Simulation summary

Hg2SeTe (P-4m2), bromine dopant on a selenium site (Br_Se), 1 in 8 / r2SCAN meta-GGA / calculated gap between filled and empty levels 0.000 eV
K2LaReN4(100) surface (I-4), 9.1 Å film / r2SCAN+SOC (remark: doubtful: it includes the strain energy of another functional's geometry) / surface energy 0.54 J/m²
Ca2Pt4CuSi3 (P-4m2), neutral copper-on-platinum antisite (Cu_Pt) (site 3 of 3), 30-atom cell, from the pure elements / HSE06 hybrid DFT (remark: doubtful: it includes the strain energy of another functional's geometry) / formation energy 1.59 eV
PtAu4Ag (Cmc21), (010) surface, 22.1 Å film / r2SCAN meta-GGA (remark: doubtful: the cells may differ in a second way, such as a distortion that only some of them made, so their differences needn't come from the stated change) / surface energy 1.12 J/m²
ScInW2O8 (P-3m1) / SOGGA / mean electronic relative permittivity 3.474 / long-wavelength refractive index (mean over directions) 1.864
Ga2Se3 (I4_1md) / HSE06 hybrid DFT / volume 28.4 Å³ per atom; vs experiment: Ga2Se3 (Cc): volume = 24.56 Å³/atom (diffraction)
K2Li2RhO4 (C2/m), fluorine dopant on an oxygen site (F_O) (3-fold site), 1 in 16 / HSE06 hybrid DFT / calculated widest gap near the Fermi level 0.892 eV / calculated gap between filled and empty levels 0.440 eV / net spin moment of the cell 3 μB / largest spin moment on one atom 0.711 μB
LiMnSb (P4/nmm), sulfur dopant on an antimony site (S_Sb), 1 in 8 / GGA-PBEsol (remark: doubtful) / net spin moment of the cell 0.001 μB / largest spin moment on one atom 3.720 μB
Ca2Au3InAl4 (P-4m2), cadmium dopant on an indium site (Cd_In), 1 in 4 / GGA-PBEsol / density of states within about 0.4 eV of the Fermi level 0.417 states/eV per atom
Cu2VS4 (P-42m) / rVV10 / density of states within about 0.2 eV of the Fermi level 0.811 states/eV per atom / shear modulus (Hill average) 11.42 GPa / Young's modulus (Hill average) 30.33 GPa / elastic constant C11 94.41 GPa / elastic constant C12 14.63 GPa / elastic constant C13 13.77 GPa
CdHg4Te5(100) surface (Imm2), 9.2 Å film / vdW-DF3-opt1 (remark: doubtful: the cells may differ in a second way, such as a distortion that only some of them made, so their differences needn't come from the stated change) / ionization energy 5.13 eV
WSnS4 (C2/m), freestanding sheet, 4 layers / r2SCAN+D3(BJ) (remark: doubtful) / cleavage energy 0.33 J/m²